Simulation summary

We ran DFT-HSE06 on GdBiO3 [P21/m] and found that its theoretical band gap is 3.32 eV. In experiments on GdBiO3 (fluorite-type cubic, Fm-3m), the band gap is 2.25 eV (powder, UV-Vis diffuse reflectance).
When Sc5Zr2Ta3Os10(101) [C2/m] is calculated with DFT-r2SCAN, the surface energy γ is 2.95 J/m^2.
When Hf5Ge3Si2O20 [I-4] is calculated with DFT-r2SCAN, the ΔEf is -3.04 eV/atom.
When NaFeTiO4 [Pmc21] is calculated with r2SCAN+U, the cell volume per atom is 10.4 Å³/atom.
When Mg6B14O26(SO4) [R3] is calculated with DFT-PBEsol, the shear modulus of elasticity is 93 GPa and the tensile modulus is 230 GPa.
We ran DFT-r2SCAN on Pt2NiAl [P4/mmm] and found that its cell volume per atom is 13.5 Å³/atom.
When PdGe2 [Pa-3] is calculated with DFT-HSE06, the theoretical band gap is 0.00 eV.
We ran DFT-r2SCAN on SrLa2Al3O9 [P4/mmm] (remark: the magnetic order is undecided) and found that its largest site-resolved magnetic moment is 0.19 μB, its spontaneous magnetization is 0.07 T, its abs(P(EF)) is 73 % and its energy gain of the FM state over the most stable alternative spin configuration is 0.0 meV per magnetic atom.
We ran DFT-r2SCAN on CsSc3In2Se6 [P-1] and found that its incompressibility is 22 GPa.
When LiTaO2 [P63/mmc] is calculated with r2SCAN+rVV10, the theoretical density is 9.73 g/cm^3, the ΔE vs. competing phases is -43 meV per atom and the cohesive energy per atom is 6.55 eV/atom.
We ran DFT-r2SCAN on KNH2 [P21/m] and found that its incompressibility is 19 GPa.
We ran DFT-r2SCAN on Sc6Fe2Al [Immm] and found that its incompressibility is 70 GPa.
We ran r2SCAN+rVV10 on La2Th2O7 [Fd-3m] and found that its ΔEf is -3.89 eV/atom.
When NaHg2GaSe4 [I-4] is calculated with DFT-HSE06, the theoretical band gap is 1.17 eV.
We ran DFT-r2SCAN on Lu15TaW7TcO48 [P1] and found that its ΔEf is -3.22 eV/atom.
When BeSnF6 [R-3] is calculated with DD-r2SCANH with spin-orbit coupling, the theoretical band gap is 11.12 eV.
When Ba2Sr2CuAsS3(11-20) [P63/mmc] is calculated with DFT-r2SCAN, the surface energy γ is 0.79 J/m^2.
When MnRuIrSn [P42/mmc] is calculated with DFT-r2SCAN, the ΔEf is -0.28 eV/atom.
When Ac6N5F [C2/m] is calculated with DFT-PBEsol, the theoretical density is 9.90 g/cm^3, the ΔE vs. competing phases is -21 meV per atom and the density of states at the Fermi energy is 0.23 per eV per atom.
When the H interstitial in OsBeSi [P3112] is calculated with DFT-r2SCAN, the interstitial hydrogen binding energy is -1.70 eV, the volume change on inserting one H atom is 3.6 Å³ and the net cell magnetic moment change ΔM for one added H atom is 0.00 μB.
We ran DFT-r2SCAN on Na8HfO6 [R-3] and found that its magnetic moment is 0.00 μB/atom.
When AgPt2Se3 [P-3m1] is calculated with r2SCAN+rVV10, the incompressibility is 72 GPa.
We ran r2SCAN+rVV10 on LiV2Mo2O8(AsO4) [P21/c] and found that its magnetic moment is 0.00 μB/atom.
We ran r2SCAN+U on LaMnSbO6 [P312] and found that its cell volume per atom is 13.2 Å³/atom.
We ran DFT-r2SCAN on B3AsO6 [P212121] and found that its ΔEf is -2.20 eV/atom.
We ran the study of adsorption in HSE06 (starting from r2SCAN's structures) on the (001) surface of ScHf4N5 [I4/m] and found that its HSE06-calculated hydrogen adsorption energy ΔE_H is -0.60 eV, its HSE06-calculated nitrogen adsorption energy ΔE_N is 0.54 eV and its E_ads(H) − E_ads(N) (HSE06) is -1.15 eV.
We ran r2SCAN+rVV10 on NaF [P63/mmc] and found that its shear modulus of elasticity is 35 GPa and its tensile modulus is 87 GPa. Experimentally, NaF (Fm-3m) has a Young's modulus of 77 GPa (polycrystal, 298 K). Experimentally, NaF (cubic, Fm-3m) has a shear modulus of 31 GPa (polycrystal, 293 K).
When Cs6Tl2YTe4F23 [P2/m] is calculated with r2SCAN+rVV10, the theoretical density is 4.64 g/cm^3 and the cohesive energy per atom is 3.86 eV/atom.
When Be(HCO3)2 [P4122] is calculated with DFT-HSE06, the theoretical band gap is 8.11 eV.
When Rb2LiCuMg2Te4 [C222] is calculated with r2SCAN+rVV10, the shear modulus of elasticity is 13 GPa and the tensile modulus is 34 GPa.
We ran DFT-r2SCAN on Sc3HfHgB7 [P-3m1] and found that its magnetic moment is 0.00 μB/atom.
When Tl2ZnO4 [Fd-3m] is calculated with DFT-HSE06, the theoretical minimum direct energy gap is 1.11 eV, the theoretical density is 9.24 g/cm^3 and the ΔE vs. competing phases is 74 meV per atom.